formula	symmetry	case	experiment	method	remark	result
ordered W$_{0.5}$Mo$_{0.5}$Te$_{2}$	-	ultrathin sheet, biaxial strain ε$_{∥}$ = +1.6%	-	PBE	-	average electron effective mass 0.39 m₀
Ge$_{6}$PbSi	Amm2	uniaxial strain ε = +0.8% along [010]	-	PBE	-	largest Si–ligand distance in the first coordination shell 2.536 Å; average transverse strain -0.184 %
AlCoCu$_{2}$	R$\bar{3}$m	-	-	EAM (force field)	-	bulk modulus B$_{0}$ 85 GPa
AuLi$_{3}$Sb$_{2}$Sr	R3m	-	-	MACE-MPA-0 (machine-learned potential)	-	min. optical phonon freq. at Γ (imag. as negative) 33.96 1/cm
InGa4Sb5	R3m	-1% biaxial strain in the (0001) plane	-	PBEsol	-	c 53.99 Å; ρ$_{calc}$ 5.677 g/cm^3; mean nearest-neighbour (NN) spacing 2.656 Å; shortest Ga–neighbor distance in the first coordination shell 2.637 Å; largest Ga–ligand distance in the first coordination shell 2.653 Å; strain perpendicular to the (0001) plane 0.508 %
NiPdSi$_{2}$	P2$_{1}$	biaxial ε$_{∥}$ = +1.5%, (100) plane	-	r2SCAN	-	lattice constant a 4.395 Å; b-axis lattice constant 4.955 Å; c 4.734 Å; ρ$_{calc}$ 7.138 g/cm^3; mean nearest-neighbour (NN) spacing 2.375 Å; shortest Pd–neighbor distance in the first coordination shell 2.397 Å
BrCl$_{2}$K$_{3}$	P$\bar{3}$m1	(0001) in-plane biaxial strain of +2%, no out-of-plane cell relaxation	-	PBE	-	mean nearest-neighbour (NN) spacing 3.345 Å; shortest Br–neighbor distance in the first coordination shell 3.442 Å; largest Br–ligand distance in the first coordination shell 3.453 Å
CaClNSr	R3m	biaxial ε$_{∥}$ = +1.2%, (0001) plane	-	HSE06@PBE	-	calculated band-gap energy 3.32 eV
SSeTi	P3m1	keeping the HfSSe lattice	-	optB88-vdW	without LO-TO splitting	maximum zone-center phonon frequency (no LO-TO splitting) 291 1/cm
C$_{2}$N$_{3}$Ta$_{5}$	R$\bar{3}$m	-	-	PBE	-	cell volume per atom 11.0 Å³/atom
In2S3	R-3c	+2.4% biaxial strain in the (0001) plane, other dimensions held	-	PBE	-	mean nearest-neighbour (NN) spacing 2.643 Å; shortest S–neighbor distance in the first coordination shell 2.643 Å; largest S–ligand distance in the first coordination shell 2.770 Å
GeLi$_{8}$O$_{6}$	R$\bar{3}$	-	-	PBE0@PBE	-	calculated band-gap energy 6.71 eV
Ba2InSbSe5	Cmc21	+1.5% uniaxial strain along [001]	Ba2InSbSe5 (Cmc21): a = 4.305, b = 18.968, c = 13.034 Å (153 K, X-ray diffraction, on the paper's own axes); unstrained Ba2InSbSe5 (orthorhombic): density = 5.65 g/cm³ (153 K, calculated from X-ray cell)	PBEsol	-	lattice constant a 4.262 Å; b-axis lattice constant 18.81 Å; c 13.20 Å; ρ$_{calc}$ 5.690 g/cm^3; mean nearest-neighbour (NN) spacing 2.775 Å; shortest In–neighbor distance in the first coordination shell 2.557 Å
GaN$_{6}$Sc$_{5}$	C2/m	-	-	PBE	-	calculated band-gap energy 0.36 eV
ordered Sn$_{0.75}$Ge$_{0.25}$O$_{2}$	C2/m	-	-	MACE-MPA-0 (machine-learned potential)	-	ΔH$_{f}$ -1.79 eV atom⁻¹
monoclinic InSe	C2/m	-	InSe (γ (3R), R3m): highest zone-centre phonon = 225 cm⁻¹ (single crystal, A1 nonpolar mode, Raman scattering)	SevenNet-0+D3(BJ) (machine-learned potential)	doubtful: it relaxed to a cell whose proportions differ from the given one's by over 8%; without LO-TO splitting	maximum zone-center phonon frequency (no LO-TO splitting) 219 1/cm
CdO	Fm-3m	-0.8% uniaxial strain along [110]	-	PBEsol	-	energy relative to the unstrained structure 0.312 meV atom⁻¹; stress along the uniaxial loading direction (positive for tension) -1.008 GPa
AsGaInP	P3m1	-	-	PBE	doubtful: the gap is so narrow that the bands may be crossed or inverted	calculated direct band gap 0.109 eV
Hf3VSe8	-	sheet, -1.6% biaxial strain in its plane	-	PBEsol	doubtful	energy relative to the unstrained structure 5.056 meV atom⁻¹; average in-plane stress (tensile positive) -1.397 N/m
NaNbO$_{2}$	P6$_{3}$/mmc	-	volume = 11.01 Å³/atom (diffraction)	PBE	-	cell volume per atom 11.2 Å³/atom
GeSb$_{2}$Se$_{2}$Te$_{2}$	-	ultrathin sheet, keeping the SnSb$_{2}$Se$_{2}$Te$_{2}$ lattice	-	PBE	doubtful	work function 5.23 eV
Al$_{3}$As$_{2}$InP$_{2}$	Pmm2	uniaxial strain ε = +0.8% along [100]	-	MACE-MPA-0 (machine-learned potential)	-	energy relative to the unstrained structure 0.465 meV atom⁻¹; stress along the uniaxial loading direction (positive for tension) 0.797 GPa
CuZr	Cm	biaxial ε$_{∥}$ = +2%, (100) plane	unstrained CuZr (amorphous): density = 7.3 g/cm³	PBE	-	lattice constant a 6.407 Å; b-axis lattice constant 8.448 Å; c 5.518 Å; ρ$_{calc}$ 7.226 g/cm^3; mean nearest-neighbour (NN) spacing 2.685 Å; shortest Zr–neighbor distance in the first coordination shell 2.757 Å
NiPd$_{2}$Si$_{6}$	I4/mmm	-	-	LAK	-	calculated band-gap energy 0.00 eV
AlGa$_{2}$N$_{3}$	P3m1	P3m1 chemical order, 17% hetero-pairs	-	MACE-MPA-0 (machine-learned potential)	-	relative energy vs. the P3m1 ordering with 33% heteroatomic pairs -1.589 meV atom⁻¹
Al$_{2}$O$_{4}$Zn	Fd$\bar{3}$m	keeping the ZnGa$_{2}$O$_{4}$ lattice	unstrained Al2O4Zn (Fd-3m): highest zone-centre phonon = 758 cm⁻¹ (single crystal, Raman)	PBEsol	without LO-TO splitting	maximum zone-center phonon frequency (no LO-TO splitting) 668 1/cm
CMoNZr	P$\bar{3}$m1	-	-	PBEsol	-	N(E) within ~0.2 eV of E$_{F}$ 0.577 states/eV per atom
ordered VS$_{1.5}$Te$_{0.5}$	P3m1	-	-	PBE+D3(BJ)	-	ρ$_{calc}$ 4.967 g/cm^3; mean nearest-neighbour (NN) spacing 2.400 Å; lattice constant a 3.230 Å; c 12.05 Å; mean bond length between the V site and its 6 nearest neighbours 2.433 Å
Na2Zn2SiSe	P4mm	+3% biaxial strain in the (001) plane	-	PET-OMAD-S (machine-learned potential)	-	energy relative to the unstrained structure 7.902 meV atom⁻¹; mean in-plane normal stress in the tension-positive convention 2.013 GPa
VAsBr	Cmmm	-	-	r2SCAN	doubtful: differences from other cells or methods may come from unequal k-meshes, smearings or other settings	highest spin magnetic moment among all atomic sites 1.953 Bohr magnetons
Ru$_{6}$Ta$_{5}$Ti	P2/m	biaxial ε$_{∥}$ = -1%, (010) plane	-	r2SCAN	-	largest Ru–ligand distance in the first coordination shell 3.078 Å; strain perpendicular to the (010) plane 0.999 %
CaP$_{4}$Pd$_{4}$Zr	C2/m	biaxial ε$_{∥}$ = +0.5%, (100) plane	-	PW91	-	calculated band-gap energy 0.00 eV